Q: What does PBEsol give for LaYTi2O6 [P4/mmm] (3 GPa)?
A: The unit-cell parameter a is 5.458 Å, the c lattice constant is 3.848 Å, the theoretical density is 6.077 g/cc, the mean NN distance is 2.085 Å, the distance from oxygen to the closest atom in its first coordination shell is 1.924 Å and the first-shell O bond distance (max.) is 1.930 Å.

Task: estimate the PBEsol result for Cd5HgS3Se3 [P3m1].
Answer: theoretical density 5.726 g/cc, mean NN distance 2.568 Å, unit-cell parameter a 4.213 Å, c lattice constant 20.67 Å and mean Hg-site bond distance (CN = 4) 2.605 Å

Q: What does PBEsol give for CdZnSe2 [P3m1]?
A: The polycrystalline transverse sound velocity is 1.886 km/s and the Debye temperature derived from elastic moduli is 215.1 K.

Task: estimate the PET-OMAD-S (machine-learned potential) result for TlGaSeTe [Fmmm] (ε_[100] = +1.6%, uniaxial).
Answer: strain energy 1.391 meV/atom and uniaxial stress σ (positive in tension) 1.021 GPa

Q: What does PET-OMat-S (machine-learned potential) give for a sheet of As4P3Br3 (+2.4% uniaxial strain along a shortest lattice vector, other dimensions held)?
A: The strain energy is 3.313 meV/atom and the uniaxial stress as force per unit width (positive for tension) is 0.934 N/m.

Q: What does AM05 give for HfTa2C3 [P-3m1]?
A: The calculated E_g is 0.00 eV.

Task: estimate the GFN1-xTB (tight binding) result for AlB5N3As3 [C2].
Answer: mean atomic volume 14.4 Å3/atom

Q: What does HSE03 give for BP [P-6m2]?
A: The calculated min. direct gap is 1.115 eV.
Measurements on BP (F-43m) find a smallest direct gap of 4.25 eV (film, photo- and electroreflectance).

Q: What does vdW-DF-C09 give for Li3Bi [P63/mmc] (remark: without LO-TO splitting)?
A: The ω_max(Γ) is 414 cm^-1.

Q: What does PBE give for hafnium zirconate [Cmmm]?
A: The calculated E_g is 3.72 eV.

Q: What does PBE+D3(BJ) give for NbSeTe [P3m1]?
A: The formation energy is -0.65 eV/atom.

Q: What does MACE-MPA-0 (machine-learned potential) give for NaLiNb2O6 [R3]?
A: The mean atomic volume is 12.0 Å3/atom.

Q: What does MACE-MPA-0 (machine-learned potential) give for Zr2TiPdSi4 [Pm] (ε_[001] = +1.5%, uniaxial)?
A: The strain energy is 1.044 meV/atom and the uniaxial stress σ (positive in tension) is 1.388 GPa.

Q: What does PBE give for Pb2SnZr3O9 [P-3m1] (remark: doubtful: it includes the strain energy of another functional's geometry)?
A: The formation energy is -2.43 eV/atom.

Q: What does PBEsol give for NbZrC2 [P4/mmm]?
A: The near-Fermi-level density of states (DOS, window half-width ≈ 0.2 eV) is 0.310 states/eV per atom.

Task: estimate the MACE-MPA-0 (machine-learned potential) result for BaPb [Cmcm] (-1.6% (001) biaxial strain).
Answer: mean atomic volume 41.6 Å3/atom